Compound; Space group; Case; Method; Remark; Result; expt.
rock-salt KF; -; -; SevenNet-l3i5 (machine-learned potential); -; average volume per atom 19.9 Å^3/atom; volume 19.11 Å³/atom (diffraction)
RhAl3; Pm-3m; neutral Rh vacancy, 32-atom cell, Rh-rich; DFT-PBEsol; -; E_form 2.56 eV; -
Zn4Se2TeS; I-42m; (100) surface, t_film = 5.7 Å; DFT-r2SCAN; -; surface energy per unit area 0.39 J/m²; -
SrCaO2; P-6m2; (11-20) surface, t_film = 5.1 Å; rigid-ion Morse (force field); -; surface energy per unit area 1.18 J/m²; -
Pb4SnSeTe3S; Imm2; -; PET-MAD-S 1.6 (machine-learned potential); doubtful: the cell and its end members may not have kept one structure; mixing enthalpy with respect to Imm2 Pb4SnSeTe4 and Imm2 Pb4SnSeS4 21.14 meV atom⁻¹; -
Pb4SnSe4Te; R3m; (11-20) surface, t_film = 6.5 Å; DFT-PBEsol; -; E_vac − E_CBM 4.07 eV; -
Pb5S4Se; C2/m; neutral antisite S on the Pb sublattice (next to 4 S and 2 Se), 30-atom supercell, referenced to the pure elements; PET-OMat-S (machine-learned potential); -; E_form 2.42 eV; -
Ag3Li2Cd; P-3m1; -; DFT-PBEsol; -; "product of resistivity and electron mean free path in the ab plane 10.49 10⁻¹⁶ Ω m²; ρ0 × λ (∥ c) 10.32 10⁻¹⁶ Ω m²"; -
Mg2Zn3O5; Imm2; N atom occupying an O lattice site (site 3 of 3), with 20% nitrogen; DFT-r2SCAN; -; "a-axis lattice constant 3.191 Å; unit-cell edge length b 15.92 Å; lattice parameter c 4.730 Å; mean dopant–neighbour distance over the 4 closest atoms 2.021 Å; lattice volume change on a per-atom basis 1.568 %"; -
rock-salt CaSe; -; (110) surface, t_film = 6.2 Å; DFT-r2SCAN; -; computed minimum direct band gap 1.594 eV; bulk CaSe (Fm-3m): smallest direct gap 4.9 eV
face-centered cubic Ag; -; (111) surface, t_film = 4.8 Å; DFT-PBE; -; surface energy per unit area 0.73 J/m²; Ag (Fm-3m): mean surface energy 1.12 J/m² (polycrystal)
LiZnN; -; (110) film, about 10 Å thick; DFT-PBE; -; "a-axis lattice constant 3.483 Å; unit-cell edge length b 4.926 Å; average nearest-neighbor distance 2.069 Å; thickness between the outermost atoms 9.466 Å"; -
WVSe4; -; sheet; DFT-PBE; -; largest atomic spin magnetic moment 0.325 μ_B; -
TaNbN2; -; film with its surfaces parallel to the (10-10) planes, approximately 10 Å thick; DFT-PBEsol; -; electronic density of states near the Fermi level (within about 0.2 eV) 0.408 states/eV per atom; -
Fe3Co2Ni7; P2/m; -; DFT-r2SCAN; -; "ρ 8.862 g cm⁻³; average nearest-neighbor distance 2.467 Å; a-axis lattice constant 4.986 Å; unit-cell edge length b 3.496 Å; lattice parameter c 7.847 Å; conventional-cell β 107.5 °"; -
Ta2Nb3N5; Amm2; (010) surface, t_film = 7.4 Å; DFT-PBE; -; "average nearest-neighbor distance 2.144 Å; extent of the slab's atomic coordinates along the surface normal 5.716 Å; closest atom–atom distance 2.050 Å"; -
CuPt-ordered GaAlAs2; R3m; -; DFT-HSE06; -; computed band gap 1.70 eV; -
CoTiO3; R-3; -; rigid-ion Morse (force field); -; average volume per atom 10.6 Å^3/atom; volume 10.27 Å³/atom (diffraction)
SnSSe; -; Cl atom occupying a S lattice site in a sheet, with 25% chlorine; PBE+D3; doubtful: the k-mesh, or the interpolation on it, may be too coarse; electron work function 5.22 eV; -
paraelectric LiNbO3; R-3c; -; DFT-PBEsol; -; formation energy per atom -2.65 eV/atom; LiNbO3 (R3c): formation enthalpy -1338 kJ/mol
W3Mo2; C2/m; -; DFT-PBEsol; -; electronic density of states near the Fermi level (within about 0.2 eV) 0.496 states/eV per atom; -
B2 RuSi; -; (110) surface, t_film = 6.2 Å; DFT-PBE; -; computed band gap 0.00 eV; bulk RuSi (P213): band gap 0.31 eV (activated resistivity)
TaNb3P4; C2; -; DFT-PBE; -; "ρ 7.586 g cm⁻³; average nearest-neighbor distance 2.538 Å; a-axis lattice constant 4.730 Å; unit-cell edge length b 11.41 Å; lattice parameter c 4.732 Å; conventional-cell β 90.11 °"; -
FePO3; R3m; -; DFT-PBEsol; -; "a-axis lattice constant 5.454 Å; lattice parameter c 7.373 Å"; -